Simulation summary

## cubic diamond (carbon), at the r²SCAN equilibrium geometry
HSE06 with spin-orbit coupling results
calculated Eg^dir: 6.98 eV
expt.: smallest direct gap = 7.4 eV (diamond, single crystal, 300 K, type IIa, optical)

## A15 Zr₃Au (Pm3̄n)
PBEsol results
cell volume per atom: 20.2 Å³ per atom
expt.: volume = 20.64 Å³/atom (diffraction)

## alpha-zirconium monosilicide (Pnma)
r²SCAN0 results
cell volume per atom: 17.4 Å³ per atom
expt.: volume = 17.41 Å³/atom (diffraction)

## alpha-strontium aluminate
MS2 results
calculated Eg^dir: 4.63 eV
expt.: optical gap = 6.5 eV (onset of fundamental absorption in VUV spectra)

## calciotantite (CaTa₄O₁₁)
r²SCAN+D3 results
high-frequency dielectric constant ε∞: 4.74

## mercuric sulfate (Pmn2₁)
MS2 results
cell volume per atom: 12.9 Å³ per atom
expt.: volume = 12.59 Å³/atom (diffraction)

## alpha-BaZn2As2 (Pnma)
r2SCAN results
unit-cell parameter a: 10.032 Å
unit-cell edge length b: 4.246 Å
c-axis length: 10.874 Å
expt.: a = 10.01, b = 4.246, c = 10.91 Å (diffraction, on the paper's own axes)

## fayalite (ferrous orthosilicate)
RPBE results
remark: in its own antiferromagnetic order
net magnetization: 0.00 μB/atom

## ZrMo₂ Laves phase
rVV10 results
ΔEf: -0.12 eV/atom
expt.: formation enthalpy = -17.4 kJ/mol (powder, high-temperature direct synthesis calorimetry)

## fluorite-type SrCl2 (Fm-3m)
r2SCAN results
TO phonon frequency at Γ: 140 cm^-1
expt.: zone-centre TO phonon = 141 cm⁻¹ (fluorite, single crystal, infrared)

## B1 gadolinium arsenide
HSE06+D3 results
ΔEf: -1.78 eV/atom
expt.: formation enthalpy = -74.4 kcal/mol (NaCl structure)

## KSb (P2₁/c)
vdW-DF3-opt2 results
unit-cell parameter a: 7.143 Å
unit-cell edge length b: 6.941 Å
c-axis length: 13.327 Å
unit-cell angle β: 115.19 degrees
expt.: a = 7.156, b = 6.917, c = 13.355 Å (diffraction, on the paper's own axes)

## indium(I) iodide (Cmcm)
PBE0 results
ΔEf: -0.55 eV/atom
expt.: formation enthalpy = -116.3 kJ/mol, or -0.6027 eV/atom (298 K)

## hcp Y (P63/mmc)
HSE06 results
aggregate shear modulus: 31.1 GPa
isotropic modulus of elasticity E: 75.0 GPa
polycrystalline Poisson's ratio ν: 0.206
stiffness matrix element C11: 86.0 GPa
stiffness matrix element C12: 29.5 GPa
stiffness matrix element C13: 15.2 GPa
expt.: shear modulus = 25.5 GPa (α), Young's modulus = 64 GPa, Poisson's ratio = 0.265 (derived from other measured elastic data), C11 = 77.9 GPa (295 K, measured values compiled by Hearmon), C12 = 29 GPa, C13 = 21 GPa

## RbTbSe₂ (R3̄m)
r²SCANh results
cell volume per atom: 30.8 Å³ per atom
expt.: volume = 30.37 Å³/atom (153 K, diffraction)

## BaGd₂ZnO₅ (Pnma)
PBEsol results
unit-cell parameter a: 12.377 Å
unit-cell edge length b: 5.724 Å
c-axis length: 7.097 Å
expt.: a = 7.157, b = 12.494, c = 5.774 Å (orthorhombic green phase (BaY2CuO5 type), (Pbnm setting, x-ray powder Rietveld refinement, on the paper's own axes)

## hydrophilite (calcium chloride), structure relaxed with r2SCAN+rVV10
RPA results
ΔEf: -2.73 eV/atom
expt.: formation enthalpy = -796 kJ/mol (deformed rutile, 298 K)

## orthorhombic barium hydride
rVV10 results
cell volume per atom: 18.4 Å³ per atom
expt.: volume = 18.54 Å³/atom (diffraction)

## Y₂Fe₁₄B (P4₂/mnm)
RPBE results
cell volume per atom: 13.8 Å³ per atom
expt.: volume = 13.54 Å³/atom (diffraction)

## FeB-type YPt (Pnma)
PBE results
cell volume per atom: 22.4 Å³ per atom

## Ni2ZrAl (Fm-3m)
HSEsol results
unit-cell parameter a: 6.035 Å
expt.: a = 6.12 Å

## CeSn₃ (Pm3̄m)
PBEsol results
Ce spin moment: 0.42 μB

## zinc-blende BeS (F-43m)
PBE0 results
calculated Eg^dir: 7.53 eV

## LiCa₃OsO₆ (R3̄c)
PBE0 results
Os spin moment: 1.40 μB
expt.: ordered moment = 2.2 μB (for Os, neutron powder diffraction)

## titanium tin carbide MAX phase
optB88-vdW results
aggregate shear modulus: 92.0 GPa
isotropic modulus of elasticity E: 226 GPa
polycrystalline Poisson's ratio ν: 0.228
stiffness matrix element C11: 261 GPa
stiffness matrix element C12: 84.7 GPa
stiffness matrix element C13: 72.7 GPa
expt.: shear modulus = 83.9 GPa, Young's modulus = 207.4 GPa, Poisson's ratio = 0.24

## B2 RhGa (Pm-3m)
revPBE+D3 results
unit-cell parameter a: 2.987 Å
expt.: a = 3.01 Å (CsCl type)

## Ca₃Cr₂Si₃O₁₂ garnet
vdW-DF-cx results
ΔEf: -2.89 eV/atom
expt.: formation enthalpy = -6034.6 kJ/mol (uvarovite, 298 K)

## KLuW2O8 (C2/c)
BEEF-vdW results
remark: without LO-TO splitting
ω_max(Γ): 907 cm^-1

## hcp zinc
HSEsol results
Debye temperature TD: 353 K
expt.: Debye temperature = 235 K (approximate value)

## 1:2 ordered perovskite barium magnesium tantalate
r²SCAN+rVV10 results
cell volume per atom: 13.6 Å³ per atom
expt.: volume = 13.65 Å³/atom (diffraction)

## C40 tantalum disilicide
MS2 results
unit-cell parameter a: 4.764 Å
c-axis length: 6.543 Å
expt.: a = 4.773, c = 6.552 Å (CrSi2 type)

## D022 VAl3 (I4/mmm)
r2SCAN results
net magnetization: 0.00 μB/atom